Calculated properties

Crystal, Symmetry, Case, expt., Method, Remark, Result
Sb2Se3, "Pnma, No. 62", -, electron mass 2.2 m_e, LDA, doubtful, me* 0.16 m_e
LiNi2O2F, "P4/nmm, No. 129", -, -, PBE+U, -, cell length a 2.954 angstrom; unit cell dimension c 12.52 angstrom
CoCu, "P2/m, No. 10", -, -, LDA, -, electronic density of states near the Fermi level (within about 0.2 eV) 0.950 states/eV per atom; spin polarisation near the Fermi level -60.15 %; largest atomic spin magnetic moment 1.478 μ_B
CrTaO4, "Cmmm, No. 65", (001) in-plane biaxial strain of -3%, -, MACE-MPA-0 (machine-learned potential), -, min. optical phonon freq. at Γ (imag. as negative) 44.69 cm-1
CsW3O9, "P6/mmm, No. 191", +0.5% [0001] uniaxial strain, -, PBE, -, electronic density of states near the Fermi level (within about 0.4 eV) 0.122 states/eV per atom
SnPtS4, "P-3m1, No. 164", in the unit cell of SnPtSe4, -, r²SCAN+rVV10, -, theoretical lowest direct bandgap 1.542 eV
ScTaO4, "C2/c, No. 15", -, -, PBE, -, relative energy vs. the P-4m2 polymorph -92.78 meV atom⁻¹
Ni2BO3F, "Pnma, No. 62", -, -, PBE+U, -, formation energy -2.1 eV/atom
cubic perovskite CsGeCl3, -, -, -, rev-vdW-DF2, -, atomic volume 30 Å³/atom
LiMnAs, "P4/nmm, No. 129", (001) in-plane biaxial strain of -0.5%, -, PBEsol, -, net spin moment 0.0 μ_B/atom
GaAlAs2, "P-4m2, No. 115", -, -, HSE06, -, theoretical bandgap 2.0 eV
Mn2Ga4O9, Pbam, -, -, r²SCAN, -, largest atomic spin magnetic moment 3.740 μ_B
Li2Cu2NCl, "Immm, No. 71", -, -, PBE0, -, theoretical bandgap 3.4 eV
Si2CO6, C2, +1.2% uniaxial strain along [010], -, PBE, -, harmonic mean of the directional hole effective masses 2.569 m_e
BN, "P-6m2, No. 187", (0001) in-plane biaxial strain of +1%, -, LDA, -, strain energy 5.923 meV atom⁻¹; average in-plane stress (σxx + σyy)/2 (tensile > 0) 10.64 GPa
wurtzite InP, -, "+1.6% [1-100] uniaxial strain, lateral dimensions fixed", -, Vashishta (force field), -, min. optical phonon freq. at Γ (imag. as negative) 78.66 cm-1
Sn2S3Se, P3m1, +1.5% biaxial strain in the (0001) plane, -, PBE+D3(BJ), -, theoretical bandgap 0.6 eV
chalcopyrite CuInSe2, -, (001) in-plane biaxial strain of +2%, "unstrained CuInSe2 (chalcopyrite, I-42d): a = 5.8, c = 11.5 Å, density 5.77 g/cm³", PBE, -, cell length a 5.987 angstrom; unit cell dimension c 11.51 angstrom; ρ_calc 5.416 g/cm3; average nearest-neighbor distance 2.513 angstrom; shortest center-to-vertex distance in the Se coordination polyhedron 2.463 angstrom; maximum first-shell Se–neighbour separation r_max 2.663 angstrom
FePd, "R-3m, No. 166", ferromagnetic (11-20) sheets with alternating magnetization, "FePd (CuAuI type, P4/mmm): ordered moment 2.85 μB (for Fe)", r²SCAN, -, electronic density of states near the Fermi level (within about 0.4 eV) 0.972 states/eV per atom; largest atomic spin magnetic moment 3.180 μ_B
InTe, -, "nanosheet, in-plane strain: +1%, biaxial", -, PET-OMAD-S (machine-learned potential), -, min. optical phonon freq. at Γ (imag. as negative) 29.34 cm-1
Ge3Sb4, P31c, -, -, PET-MAD-S 1.6 (machine-learned potential), without LO-TO splitting, highest-frequency Γ mode without LO–TO splitting 224 cm-1
GaAl3As4, "Amm2, No. 38", (100) in-plane biaxial strain of -2.4%, -, PBEsol, -, atomic volume 22 Å³/atom
Sn2GePb5, P3m1, -0.75% uniaxial strain along [0001], -, PBEsol, -, atomic volume 37 Å³/atom
MoReS4, "C2/m, No. 12", -2% [001] uniaxial strain, -, r²SCAN+D3(BJ), -, electronic density of states near the Fermi level (within about 0.4 eV) 0.419 states/eV per atom; strain energy 3.422 meV atom⁻¹; uniaxial stress (tension positive) -3.111 GPa
LuGa2AlO6, "Cm, No. 8", -, -, HSE06@PBE, "doubtful: the pseudopotential, basis or grid may have caused an error", theoretical lowest direct bandgap 5.076 eV
Ta3WO8, "P2/m, No. 10", -, -, PBE, -, formation energy -2.4 eV/atom
A15 Ta3Au, -, (110) in-plane biaxial strain of +1.5%, unstrained Ta3Au (Pm-3n): volume 17.78 Å³/atom (diffraction), SevenNet-0 (machine-learned potential), -, atomic volume 18 Å³/atom
LaRhGe3, "I4mm, No. 107", -, "a = 4.419, c = 10.049 Å (body-centred tetragonal, non-centrosymmetric, 300 K, powder XRD)", PBEsol, -, cell length a 4.399 angstrom; unit cell dimension c 10.02 angstrom; ρ_calc 7.875 g/cm3; average nearest-neighbor distance 2.570 angstrom
MgZn2S2Se, "P3m1, No. 156", -, -, SevenNet-0 (machine-learned potential), -, min. optical phonon freq. at Γ (imag. as negative) 33.34 cm-1
HfWTi2Si4, "Pm, No. 6", +1% [010] uniaxial strain, -, PET-OMAD-S (machine-learned potential), -, atomic volume 15 Å³/atom
HfZrN2, P4/mmm, at 6 GPa, -, PBE, -, min. optical phonon freq. at Γ (imag. as negative) 179.5 cm-1
β-Pt2Si, -, (0001) in-plane biaxial strain of -1.2%, "unstrained Pt2Si (β, Fe2P type, P-62m): a = 6.54, c = 3.606 Å, density 16.271 g/cm³ (X-ray density)", PBEsol, -, cell length a 6.413 angstrom; unit cell dimension c 3.615 angstrom; ρ_calc 16.18 g/cm3; average nearest-neighbor distance 2.407 angstrom; shortest center-to-vertex distance in the Pt coordination polyhedron 2.356 angstrom; maximum first-shell Pt–neighbour separation r_max 2.847 angstrom